First-principles data

Crystal  Symmetry  Case  expt.  Functional  Remark  Result
hexagonal boron nitride  -  at 4 GPa  BN (hexagonal (layered), P63/mmc): smallest direct gap = 6.42 eV (film, 300 K, photocurrent excitation spectroscopy)  HSE06  -  computed direct gap E_g,dir 5.788 eV
Li5AgH4At2  C222  -  -  optB88-vdW  doubtful  average electron effective mass 0.66 m_e
sulvanite-type copper niobium sulfide  -  -  -  DD-r2SCANH  -  computed band-gap energy 2.9 eV
Ba3Sr5Sn16  Pm  -  -  GGA-PBEsol  -  ρ_calc 6.027 g/cm3; average nearest-neighbour interatomic distance 3.108 Å; unit-cell edge length a 9.189 Å; b 7.097 Å; unit cell dimension c 11.62 Å; interaxial angle β in the conventional cell 90.66 deg
NaAlGe  F-43m  -  -  HSE06  -  computed band-gap energy 0.8 eV
Nb2AlC  R-3m  -1.5% biaxial strain in the (0001) plane  -  PET-MAD-S 1.6 (machine-learned potential)  -  lowest zone-center optical phonon frequency (negative if imaginary) 175.9 cm-1
δ-Sb2Te  -  -  Sb2Te (P-3m1): highest zone-centre phonon = 162 cm⁻¹ (film, Raman at room temperature)  r2SCAN+D3(BJ)  without LO-TO splitting  highest-frequency Γ mode without LO–TO splitting 176 cm-1
Ba2Pt  R-3m  -  -  GGA-PBEsol  -  C13 8.77 GPa; C33 14.63 GPa; C44 4.44 GPa; polarization-averaged intraband plasma energy 2.586 eV; basal-plane Drude plasma energy ħω_p 2.607 eV; Drude plasma energy ħω_p along the c axis 2.545 eV
SbRhF6  R-3  -  -  HSE06  doubtful: it relaxed to a cell whose proportions differ from the given one's by over 8%  computed band-gap energy 3.5 eV
CaFeO2  P4/mmm  -  -  GGA-PBEsol  -  lowest zone-center optical phonon frequency (negative if imaginary) 207.7 cm-1
Au2AgSn  Pm  on the lattice of Au2InSn  -  HSEsol  -  N(E) within ~0.2 eV of E_F 0.314 states/eV per atom; ⟨v_F⟩ 9.982 10⁵ m/s
Ga3AlSbAs3  Amm2  -  -  r²SCAN  doubtful: the gap is so narrow that the bands may be inverted  hole effective mass m_h* harmonically averaged over directions 0.093 m_e
FrRbAg2Te2  P-3m1  +3.38% shear strain between [11-20] and [1-100]  -  GGA-PBEsol  -  strain energy per atom 2.287 meV per atom; shearing stress (τ) 0.614 GPa
MgPd2Al  Fm-3m  -  -  r²SCAN  -  V/N 15 Å3/atom
CrPd2Ni3P3  Amm2  -  -  GGA-PBEsol  -  V/N 12 Å3/atom
Sr2MgAl2In  Cm  -  -  r²SCAN  -  ΔE_f -0.3 eV per atom
Rb2PbCd2Se4  C2/m  +3% uniaxial strain along [010]  -  HSE06  -  computed band-gap energy 2.0 eV
Cd2Ni3Si  R-3m  -  -  r²SCAN  -  V/N 14 Å3/atom
BaSr3Pt4Ni4  Pmm2  -  -  r²SCAN  -  ΔE_f -0.5 eV per atom
AgBS2  I-42d  -2% biaxial strain in the (001) plane  -  MGGAC  -  computed direct gap E_g,dir 2.845 eV
KLiZnTe2  P3m1  -  -  GGA-PBEsol  -  incompressibility 26 GPa
Sr3Ga3Ge2SbO14  P321  -1.5% biaxial strain in the (0001) plane  -  DD-RSH-CAM  -  computed direct gap E_g,dir 7.314 eV
VAu2  I4/mmm  -  -  HSE06  not the ground state; without LO-TO splitting  highest-frequency Γ mode without LO–TO splitting 206 cm-1
Ti3Mg5  Pmmm  -  -  MACE-MPA-0 (machine-learned potential)  -  incompressibility 59 GPa